DFT results

crystal, space group, system, theory, remark, result, lab value
HfMoO4, P21, -, PBEsol, doubtful: it includes the strain energy of another functional's geometry, formation energy -2.60 eV/atom, -
AgZr2, I4/mmm, -, PBE, without LO-TO splitting, highest zone-center phonon frequency 197 cm-1, -
CuAu-I ordered In0.5Ga0.5As, P-4m2, (001) plane strained biaxially by +1.6%, PBEsol, -, "energy relative to the unstrained cell 3.406 meV/atom; mean in-plane stress, positive in tension 1.349 GPa", -
ordered W0.75Mo0.25Se2, Pmm2, (010) plane strained biaxially by +4.5%, PET-OMAD-S+D3(BJ) (machine-learned potential), -, "energy relative to the unstrained cell 54.72 meV/atom; mean in-plane stress, positive in tension 9.649 GPa", -
HfZrGe2O8, P2, (100) plane strained biaxially by +0.5%, HSE06@PBE, -, computed band gap 5.47 eV, -
W2Mo, P-3m1, (0001) plane strained biaxially by +0.75%, EAM (force field), -, lowest optical phonon at the zone centre (negative if imaginary) 140.0 cm⁻¹, -
Mn2CoNiSb2, R3m, at 12 GPa, MACE-MPA-0 (machine-learned potential), -, volume 15.6 Å³/atom, -
MgZnCo2F10, C2, -, SevenNet-0 (machine-learned potential), -, volume 12.6 Å³/atom, -
TaWS2Se2, P-6m2, +3% biaxial strain in the (0001) plane, optB88-vdW, -, volume 21.6 Å³/atom, -
ordered Mg0.5Cd0.5F2, Cmmm, (001) plane strained biaxially by -0.5%, PET-MAD-S 1.6 (machine-learned potential), -, "energy relative to the unstrained cell 0.296 meV/atom; mean in-plane stress, positive in tension -0.716 GPa", -
SbNi2AlO6, R3, +1% biaxial strain in the (0001) plane, PET-OMat-S (machine-learned potential), -, "energy relative to the unstrained cell 2.510 meV/atom; mean in-plane stress, positive in tension 3.822 GPa", -
MgZn5O6, P3m1, +2% biaxial strain in the (0001) plane, PBE, -, computed smallest direct gap 0.971 eV, -
AlB5N6, P-62m, -3% [1-100] uniaxial strain, PBE+D3, -, computed band gap 3.75 eV, -
La3Al, Pm-3m, fixed La3Zn cell, PBEsol, -, mean distance to the nearest neighbour 3.429 Å; mean distance from the Al site to its 12 nearest neighbours 3.429 Å, -
wurtzite aluminium antimonide, -, -, r2SCAN+D4, -, volume 29.2 Å³/atom, AlSb (F-43m): volume 28.86 Å³/atom (diffraction)
La2FeAlO6, R-3, -, SevenNet-0 (machine-learned potential), -, bulk modulus 160 GPa, -
cubic CaVO3, Pm-3m, -, r2SCAN, doubtful, volume 10.9 Å³/atom, -
AgAl, R-3m, -, PBEsol, -, density 6.909 g/cm³; mean distance to the nearest neighbour 2.769 Å; lattice constant a 2.918 Å; lattice constant c 13.18 Å; mean distance from the Ag site to its 12 nearest neighbours 2.844 Å, -
NbWMoSi6, Fmm2, (001) plane strained biaxially by -2.4%, PET-MAD-S 1.6 (machine-learned potential), -, volume 13.1 Å³/atom, -
MnFeCoPd, Amm2, -, PBEsol, -, density of states within about 0.2 eV of the Fermi level 0.864 states/eV per atom; spin polarisation near the Fermi level -61.59 %; largest spin moment on one atom 3.663 μB, -
TiHf2NbO8, Pmmm, (100) plane strained biaxially by -2.4%, SevenNet-0 (machine-learned potential), -, "energy relative to the unstrained cell 13.19 meV/atom; mean in-plane stress, positive in tension -7.446 GPa", -
ordered Sn1.5Ge1.5N4, Pm, "-3% biaxial strain in (001), no Poisson relaxation", PBEsol, -, mean electron effective mass 0.20 m_e, -
Ru3NiSi4, Pm, -, LDA (VWN), -, density of states within about 0.2 eV of the Fermi level 0.417 states/eV per atom, -
PbSi3C2Ge2, Cmm2, -1% [001] uniaxial strain, GFN1-xTB (tight binding), -, computed band gap 0.00 eV, -